Task: estimate the PET-OMat-S (machine-learned potential) result for Sr4SeS3 (#221).
Answer: formation enthalpy -2.12 eV per atom

Q: What does DFT (r2SCAN) give for intermetallic NbW2Mo3 (#38)?
A: The average DOS within approximately ±0.2 eV of the Fermi level is 0.448 states/eV per atom, the isotropically averaged Drude plasma energy is 7.375 eV and the ρ_0λ averaged over transport directions is 8.266 10⁻¹⁶ Ω m².

Q: What does DFT (r2SCAN) give for lead aluminum tantalum oxide (Pb2AlTaO6) (#225)?
A: The average volume per atom is 12.1 A^3/atom.

In the lab, ZnTe (F-43m) at ambient pressure shows a volume of 28.08 Å³/atom (diffraction).
Q: What does PET-OMat-S (machine-learned potential) give for zinc telluride (#216) (at 2 GPa)?
A: The average volume per atom is 28.3 A^3/atom.